ZrFePt2 (C2/m)
functional: DFT-r2SCAN
unit-cell edge length a: 5.613 Å
unit-cell edge length b: 5.613 Å
cell length c: 3.977 Å
calculated density: 14.24 g/cm³
mean distance to the closest neighbouring atom: 2.807 Å
mean nearest-neighbour (NN) distance of zirconium for a coordination number of 12: 2.809 Å

Cu5Pd3 (Cmmm), uniaxial strain ε = +2.4% along [001]
functional: DFT-r2SCAN
unit-cell edge length a: 6.730 Å
unit-cell edge length b: 7.788 Å
cell length c: 3.932 Å
calculated density: 10.27 g/cm³
mean distance to the closest neighbouring atom: 2.552 Å
shortest Pd–neighbor distance in the first coordination shell: 2.531 Å

Ba2GeNi (Cm)
functional: DFT-PBEsol
unit-cell edge length a: 7.382 Å
unit-cell edge length b: 4.261 Å
cell length c: 9.048 Å
calculated density: 4.931 g/cm³
mean distance to the closest neighbouring atom: 2.847 Å
mean nearest-neighbour (NN) distance of nickel for a coordination number of 3: 2.460 Å

Hf2N3Na (P-3m1)
functional: DFT-HSE06
unit-cell edge length a: 3.240 Å
cell length c: 8.334 Å
calculated density: 9.252 g/cm³
mean distance to the closest neighbouring atom: 2.225 Å
shortest Na–neighbor distance in the first coordination shell: 2.581 Å
longest Na–neighbour distance in the first coordination sphere: 2.581 Å

Pb2SSe2Sn (P-3m1)
functional: DFT-r2SCAN
unit-cell edge length a: 4.284 Å
cell length c: 10.50 Å
calculated density: 7.196 g/cm³
mean distance to the closest neighbouring atom: 3.005 Å

γ-InSe, uniaxial strain ε = +3% along [1-100]
functional: r2SCAN+D3(BJ)
unit-cell edge length a: 4.106 Å
cell length c: 25.08 Å
calculated density: 5.374 g/cm³
mean distance to the closest neighbouring atom: 2.650 Å
shortest In–neighbor distance in the first coordination shell: 2.650 Å
longest In–neighbour distance in the first coordination sphere: 2.789 Å
measured: unstrained InSe (rhombohedral, R3m): a = 4.005, c = 24.96 Å (X-ray diffraction), density = 5.53 g/cm³

Cu2Se3Si (Cmc2_1)
functional: DFT-r2SCAN
unit-cell edge length a: 11.56 Å
unit-cell edge length b: 6.718 Å
cell length c: 6.397 Å
calculated density: 5.244 g/cm³
mean distance to the closest neighbouring atom: 2.317 Å
measured: Cu2Se3Si (β, monoclinic, Cc): density = 5.237 g/cm³ (X-ray density)

AuNiPdSn2 (P3m1)
functional: DFT-r2SCAN
unit-cell edge length a: 4.390 Å
cell length c: 5.494 Å
calculated density: 10.85 g/cm³
mean distance to the closest neighbouring atom: 2.654 Å
shortest Au–neighbor distance in the first coordination shell: 2.663 Å
longest Au–neighbour distance in the first coordination sphere: 3.262 Å

CuHfRh2 (P4/mmm)
functional: DFT-r2SCAN
unit-cell edge length a: 4.012 Å
cell length c: 3.623 Å
calculated density: 12.75 g/cm³
mean distance to the closest neighbouring atom: 2.703 Å

AuBiS2 (R-3m), under biaxial strain of -1.5% in the (0001) plane
functional: DFT-r2SCAN
unit-cell edge length a: 4.156 Å
cell length c: 22.49 Å
calculated density: 6.961 g/cm³
mean distance to the closest neighbouring atom: 2.408 Å
shortest Bi–neighbor distance in the first coordination shell: 2.818 Å
longest Bi–neighbour distance in the first coordination sphere: 2.818 Å

BiS2Sc (P1)
functional: DFT-PBEsol
unit-cell edge length a: 3.855 Å
unit-cell edge length b: 6.310 Å
cell length c: 8.087 Å
calculated density: 5.417 g/cm³
mean distance to the closest neighbouring atom: 2.572 Å

AgAu4Ni (P4/mmm)
functional: DFT-r2SCAN
unit-cell edge length a: 2.904 Å
cell length c: 11.58 Å
calculated density: 16.23 g/cm³
mean distance to the closest neighbouring atom: 2.768 Å
shortest Ni–neighbor distance in the first coordination shell: 2.633 Å
longest Ni–neighbour distance in the first coordination sphere: 2.904 Å

rock-salt LaSe (Fm-3m)
functional: DFT-PBEsol
unit-cell edge length a: 6.019 Å
calculated density: 6.638 g/cm³
mean distance to the closest neighbouring atom: 3.009 Å
mean nearest-neighbour (NN) distance of lanthanum for a coordination number of 6: 3.009 Å
measured: a = 6.048 Å (diffraction)

BeSeTeZn (P3m1), at 0.5 GPa
functional: DFT-r2SCAN
unit-cell edge length a: 3.983 Å
cell length c: 6.556 Å
calculated density: 5.178 g/cm³
mean distance to the closest neighbouring atom: 2.342 Å
shortest Te–neighbor distance in the first coordination shell: 2.449 Å
longest Te–neighbour distance in the first coordination sphere: 2.624 Å

Au2GaY2 (Cmmm)
functional: DFT-r2SCAN
unit-cell edge length a: 4.468 Å
unit-cell edge length b: 14.07 Å
cell length c: 3.529 Å
calculated density: 9.601 g/cm³
mean distance to the closest neighbouring atom: 2.811 Å

IrPt10Rh (C2/m), under biaxial strain of +1.5% in the (001) plane
functional: DFT-r2SCAN
unit-cell edge length a: 7.942 Å
unit-cell edge length b: 7.944 Å
cell length c: 6.118 Å
calculated density: 20.43 g/cm³
mean distance to the closest neighbouring atom: 2.750 Å
shortest Ir–neighbor distance in the first coordination shell: 2.744 Å

C3Si2Zr (Imm2)
functional: DFT-r2SCAN
unit-cell edge length a: 3.212 Å
unit-cell edge length b: 9.925 Å
cell length c: 4.569 Å
calculated density: 4.183 g/cm³
mean distance to the closest neighbouring atom: 1.930 Å

Al2InN4Sc (R-3m), at 10 GPa
functional: DFT-r2SCAN
unit-cell edge length a: 3.017 Å
cell length c: 29.69 Å
calculated density: 5.744 g/cm³
mean distance to the closest neighbouring atom: 2.098 Å
shortest Al–neighbor distance in the first coordination shell: 2.055 Å
longest Al–neighbour distance in the first coordination sphere: 2.064 Å

Li2Na2P2Sr (R-3m)
functional: DFT-r2SCAN
unit-cell edge length a: 4.449 Å
cell length c: 25.55 Å
calculated density: 2.382 g/cm³
mean distance to the closest neighbouring atom: 2.768 Å

GeN4SiZn2 (I-42m), uniaxial strain ε = -2% along [001]
functional: DFT-r2SCAN
unit-cell edge length a: 4.341 Å
cell length c: 9.056 Å
calculated density: 5.596 g/cm³
mean distance to the closest neighbouring atom: 1.836 Å
shortest Si–neighbor distance in the first coordination shell: 1.760 Å
longest Si–neighbour distance in the first coordination sphere: 1.760 Å

HgK2Se4Sn (I-42m), under biaxial strain of -1.5% in the (001) plane
functional: DFT-HSE06
unit-cell edge length a: 8.069 Å
cell length c: 7.084 Å
calculated density: 5.137 g/cm³
mean distance to the closest neighbouring atom: 2.783 Å
shortest Hg–neighbor distance in the first coordination shell: 2.723 Å
longest Hg–neighbour distance in the first coordination sphere: 2.723 Å
measured: unstrained HgK2Se4Sn (tetragonal): density = 5.237 g/cm³ (X-ray density); unstrained HgK2Se4Sn (I-42m): a = 8.068, c = 6.95 Å (diffraction)

cubic SiV3, uniaxial strain ε = +1.6% along [111]
functional: DFT-r2SCAN
unit-cell edge length a: 4.686 Å
calculated density: 5.842 g/cm³
mean distance to the closest neighbouring atom: 2.412 Å
shortest Si–neighbor distance in the first coordination shell: 2.619 Å
longest Si–neighbour distance in the first coordination sphere: 2.620 Å
strain averaged over the two transverse directions: -0.563 %
measured: unstrained SiV3 (A15 cubic, Pm-3n): a = 4.724 Å (300 K, powder XRD); unstrained SiV3 (cubic, Pm-3n): density = 5.74 g/cm³

Ge7Si3Sn2 (P3m1)
functional: DFT-r2SCAN
unit-cell edge length a: 4.063 Å
cell length c: 20.15 Å
calculated density: 4.785 g/cm³
mean distance to the closest neighbouring atom: 2.455 Å
shortest Si–neighbor distance in the first coordination shell: 2.362 Å
longest Si–neighbour distance in the first coordination sphere: 2.540 Å

HfNb4 (Fmmm)
functional: DFT-r2SCAN
unit-cell edge length a: 3.343 Å
unit-cell edge length b: 4.876 Å
cell length c: 23.07 Å
calculated density: 9.719 g/cm³
mean distance to the closest neighbouring atom: 2.784 Å
mean nearest-neighbour (NN) distance of hafnium for a coordination number of 8: 2.964 Å

BaSr (Fd-3m)
functional: DFT-r2SCAN
unit-cell edge length a: 9.871 Å
calculated density: 3.107 g/cm³
mean distance to the closest neighbouring atom: 4.274 Å

AsNbSc (P4/nmm)
functional: DFT-r2SCAN
unit-cell edge length a: 3.856 Å
cell length c: 7.451 Å
calculated density: 6.378 g/cm³
mean distance to the closest neighbouring atom: 2.758 Å

CoSi2Zr2 (C2/m), uniaxial strain ε = -1% along [100]
functional: DFT-r2SCAN
unit-cell edge length a: 9.819 Å
unit-cell edge length b: 3.887 Å
cell length c: 9.430 Å
calculated density: 6.246 g/cm³
mean distance to the closest neighbouring atom: 2.464 Å
shortest Si–neighbor distance in the first coordination shell: 2.255 Å

Cu7Si (Fm-3m)
functional: DFT-r2SCAN
unit-cell edge length a: 7.168 Å
calculated density: 8.528 g/cm³
mean distance to the closest neighbouring atom: 2.534 Å

Pb4SSe2Te (P4/mmm), under biaxial strain of -0.5% in the (001) plane
functional: DFT-r2SCAN
unit-cell edge length a: 4.388 Å
cell length c: 12.45 Å
calculated density: 7.941 g/cm³
mean distance to the closest neighbouring atom: 3.033 Å
shortest Te–neighbor distance in the first coordination shell: 3.103 Å
longest Te–neighbour distance in the first coordination sphere: 3.270 Å

Cd5SeTe4 (Imm2)
functional: DFT-r2SCAN
unit-cell edge length a: 4.580 Å
unit-cell edge length b: 22.91 Å
cell length c: 6.458 Å
calculated density: 5.644 g/cm³
mean distance to the closest neighbouring atom: 2.767 Å

HfPt2S2Se4 (P3m1)
functional: r2SCAN+D3(BJ)
unit-cell edge length a: 3.675 Å
cell length c: 16.82 Å
calculated density: 8.009 g/cm³
mean distance to the closest neighbouring atom: 2.510 Å

Ti3Au2In (P4/mmm)
functional: DFT-r2SCAN
unit-cell edge length a: 2.953 Å
cell length c: 12.17 Å
calculated density: 10.21 g/cm³
mean distance to the closest neighbouring atom: 2.862 Å
mean nearest-neighbour (NN) distance of indium for a coordination number of 12: 3.006 Å